Crystal & Symmetry & System & expt. & Functional & Result \\
\hline
Au1 Pd1 Sn1 & F$\bar{4}$3m, #216 & using the AuInSn cell parameters & - & PBEsol+DMFT & calculated band gap 0.00 eV \\
Ba3 Ge1 O1 S4 & R3m, #160 & - & Ba3 Ge1 O1 S4 (orthorhombic antiperovskite-type, Pca21): band gap 3.63 eV (powder, diffuse reflectance spectroscopy) & MN12-SX & calculated band gap 3.21 eV \\
Se4 Sn1 Zr1 & P$\bar{1}$, #2 & - & - & HSE06+D3(BJ) & density of states within about 0.4 eV of the Fermi level 0.095 states/eV per atom \\
Hf2 S1 & P6$_{3}$/mmc, #194 & - & - & HSEsol & volume 18.9 Å³ per atom \\